At the r²SCAN level, tetragonal Y₃PON₄ (I4/mcm) shows a compression modulus of 186 GPa.
At the r²SCAN level, tetragonal Ru₂GaAlGe (I4mm) shows a compression modulus of 200 GPa.
At the r²SCAN level, trigonal TiPt₆In₂ (P-3m1) shows a ρ of 15.65 g/cc, an energy relative to competing phases of 26 meV/atom, a cohesive energy of 5.56 eV per atom and a density of states at the Fermi energy of 0.58 per eV per atom.
According to r²SCAN, Fe2Ga5Si (Pnnm) has an atomic volume of 15 Å³ per atom.
At the r²SCAN level, cubic NiPtAl₂ (Fm-3m) shows a ΔHf of -0.9 eV per atom.
According to r²SCAN, monoclinic La₂RuVO₆ (P2₁/c) has a net magnetization of 0.1 μB per atom.
According to r²SCAN, CsCu6 (P-3m1) (no spin) has an atomic volume of 24 Å³ per atom.
According to r²SCAN+rVV10, a (101)-oriented tetragonal ordered Hg₀.₅Cd₀.₅F₂ surface (P4/mmm) has a γ_surf of 0.6 J m⁻².
At the HSE06+D3 level, rhombohedral HgZnSeS (R3m) shows a net magnetization of 0.0 μB per atom.
According to HSE, L21 Ni₂ZnGe has a calculated bandgap energy of 0.0 eV.
At the r²SCAN level, orthorhombic perovskite lanthanum yttrium oxide shows a ΔHf of -3.8 eV per atom.
At the r²SCAN level, TiCu2Al2Si3P8 (P-4) shows a ρ of 3.08 g/cc and a cohesive energy of 4.23 eV per atom.
At the r²SCAN level, orthorhombic Mo₄InB₄ (Pmmn) shows a ΔHf of -0.4 eV per atom.
At the GGA-PBEsol level, orthorhombic Ni₃Ge₂ (Pmma) shows a modulus of rigidity (G) of 84 GPa and a modulus of elasticity in tension of 217 GPa.
According to the study of adsorption in HSE06 (starting from r²SCAN's structures), a (001)-oriented tetragonal TiAg₆Al₂ surface (I4/mmm) has a ΔE_O* (HSE06) of 1.20 eV.
Experimentally, C5H6O2N2 (Ibam) has a volume of 8.98 Å³/atom (123 K, diffraction). At the r²SCAN+rVV10 level, orthorhombic C₅H₆O₂N₂ (Ibam) shows an atomic volume of 9 Å³ per atom.